{"compound": "Y2BiTe4", "space_group": "Imma, no. 74", "method": "r2SCAN+rVV10", "spectral width of the transparent region above the lowest plasmon frequency [eV]": 0.00, "spectral width of the hyperbolic region [eV]": 0.38, "metric chroma (C*)": 2, "lightness L*": 63, "CIELAB red–green component": -1, "b* component in CIE L*a*b* color space": -2}
{"compound": "LiSc2O3", "space_group": "Immm, no. 71", "method": "r²SCAN", "atomic volume [Å3/atom]": 10}
{"compound": "cubic boron arsenide", "method": "r2SCAN+rVV10", "Debye sound velocity [km/s]": 5.61, "max. P-wave velocity VP over all directions [km/s]": 8.24, "speed of the slowest acoustic mode in its slowest direction [km/s]": 4.61, "longitudinal acoustic impedance of the polycrystalline aggregate [MRayl]": 41.4, "κ_min (Cahill, 300 K) [W/mK]": 1.36}
{"compound": "ordered Ga0.5Al0.5As", "space_group": "P3m1, no. 156", "system": "carriers: electrons, level: amset-hse06, length: 16, thickness: 5, oxide: 1, gates: 2, supply: 0.7, off: -8", "method": "DEVSIM, from AMSET on HSE06's bands", "NMOS drive current [μA/μm]": 1492}
{"compound": "Zn14Ta13S15", "space_group": "P-4m2", "system": "wavelength: 555, thickness: 200", "method": "r²SCAN", "b* component in CIE L*a*b* color space": 1, "metric chroma (C*)": 3, "fraction of incident solar radiation absorbed by a flat surface [%]": 59, "visible light transmission (VLT) at 200 nm film thickness [%]": 0.00, "spectral width of the hyperbolic region [eV]": 0.00, "555 nm reflectivity contrast between light polarizations [points]": 5}
{"compound": "ZnPd3O7", "space_group": "Pnma", "method": "r²SCAN", "enthalpy of formation [eV per atom]": -0.6}
{"compound": "Na2BaGaAlO2N2", "space_group": "P2/m, no. 10", "method": "LDA", "magnetization M [Bohr magnetons per atom]": 0.0}
{"compound": "GaAs5", "space_group": "Pbam", "system": "carriers: electrons", "method": "HSE06 with spin-orbit coupling where it matters, at 300 K", "n-type DOS effective mass md* at the HSE06 level [mₑ]": 0.50}
{"compound": "α-HgS", "space_group": "P3121", "experiment": "volume 23.55 Å³/atom (diffraction)", "method": "r²SCAN", "atomic volume [Å3/atom]": 25}
{"compound": "Au4Ga3", "space_group": "I-43d, no. 220", "method": "r²SCAN", "calculated Eg [eV]": 0.0}
{"compound": "Ni2MnS3", "space_group": "Imm2", "method": "r²SCAN", "enthalpy of formation [eV per atom]": -0.6}
{"compound": "ordered YGa0.5Al2.5", "space_group": "Amm2, no. 38", "method": "r²SCAN", "bulk modulus K [GPa]": 75}
{"compound": "Ba3CaTe2S3", "space_group": "P6_3/m, no. 176", "method": "r2SCAN+rVV10", "shear modulus [GPa]": 15, "Young's modulus of elasticity [GPa]": 38}
{"compound": "IrGaSi6", "space_group": "R-3, no. 148", "method": "HSE", "calculated Eg (direct) [eV]": 1.43}
{"compound": "GaSCl", "space_group": "Pbca, no. 61", "method": "HSE06+D3", "remark": "relaxed again to a c axis 15% shorter than its try's", "HSE06 maximum zone-center phonon frequency without the non-analytical term correction [cm⁻¹]": 439, "strongest IR line intensity normalized to the sum of all IR intensities, calculated with HSE06 [%]": 34, "IR intensity of the strongest mode (HSE06) [km/mol per formula unit]": 216, "total IR intensity per unit volume (HSE06) [km/mol per Å³]": 9.20, "strongest IR-active phonon frequency from the HSE06 hybrid functional [cm⁻¹]": 332}
{"compound": "Ta9Ir8AuIn2Sn7", "space_group": "I-4m2", "system": "(001) surface", "method": "r²SCAN", "vacuum work function [eV]": 4.0}